Computed values

Zr2CoAs4 in P-4m2
functional: DFT-HSE06
remark: without LO-TO splitting
highest phonon wavenumber at q = 0 (without LO–TO splitting): 355 1/cm

Ge6Se2Te3S in C2
functional: SevenNet-l3i5 (machine-learned potential)
remark: without LO-TO splitting
highest phonon wavenumber at q = 0 (without LO–TO splitting): 243 1/cm

indium(I) selenide in C2/m, fixed In2Te cell
functional: DFT-PBEsol
remark: without LO-TO splitting
highest phonon wavenumber at q = 0 (without LO–TO splitting): 120 1/cm

SrMg2P2 in P-3m1, uniaxial strain ε = +2.4% along [0001]
functional: DFT-PBEsol
remark: without LO-TO splitting
highest phonon wavenumber at q = 0 (without LO–TO splitting): 314 1/cm

RbK3N4F2 in Cm, at 15 GPa
functional: PET-MAD-S 1.6 (machine-learned potential)
remark: doubtful: it relaxed to a cell whose proportions differ from the given one's by over 8%; without LO-TO splitting
highest phonon wavenumber at q = 0 (without LO–TO splitting): 1970 1/cm

strontium carbonate in R3m, uniaxial strain ε = +2% along [1-100]
functional: DFT-HSE06
remark: without LO-TO splitting
highest phonon wavenumber at q = 0 (without LO–TO splitting): 1485 1/cm
experiment: unstrained SrCO3 (Pnma): highest zone-centre phonon 1546 cm⁻¹ (298 K, Raman spectroscopy)

CaCoMnGe2 in I-4m2
functional: PET-OMat-S (machine-learned potential)
remark: without LO-TO splitting
highest phonon wavenumber at q = 0 (without LO–TO splitting): 279 1/cm

YSc2GaN4 in Pm, fixed YIn2GaN4 cell
functional: DFT-HSE06
remark: without LO-TO splitting
highest phonon wavenumber at q = 0 (without LO–TO splitting): 625 1/cm

zinc-blende magnesium selenide, (111) in-plane biaxial strain of +0.75%
functional: PET-MAD-S 1.6 (machine-learned potential)
remark: without LO-TO splitting
highest phonon wavenumber at q = 0 (without LO–TO splitting): 272 1/cm

dititanium nitride in Pmmn
functional: DFT-PBEsol
remark: without LO-TO splitting
highest phonon wavenumber at q = 0 (without LO–TO splitting): 648 1/cm

Zr6ScGa2O3 in C2/m
functional: DFT-r2SCAN
remark: without LO-TO splitting
highest phonon wavenumber at q = 0 (without LO–TO splitting): 462 1/cm

V2GaC in R-3m
functional: PET-MAD-S 1.6 (machine-learned potential)
remark: without LO-TO splitting
highest phonon wavenumber at q = 0 (without LO–TO splitting): 699 1/cm

Hg5S4Se in Imm2
functional: DFT-PBEsol
remark: without LO-TO splitting
highest phonon wavenumber at q = 0 (without LO–TO splitting): 271 1/cm

SnNb2GaSb2 in P-4m2
functional: DFT-PBEsol
remark: without LO-TO splitting
highest phonon wavenumber at q = 0 (without LO–TO splitting): 237 1/cm

NaBaBO3 in C2/m
functional: r2SCAN+D3(BJ)
remark: without LO-TO splitting
highest phonon wavenumber at q = 0 (without LO–TO splitting): 1237 1/cm

ZnMoSe4 in P2/c
functional: DFT-PBEsol
remark: without LO-TO splitting
highest phonon wavenumber at q = 0 (without LO–TO splitting): 271 1/cm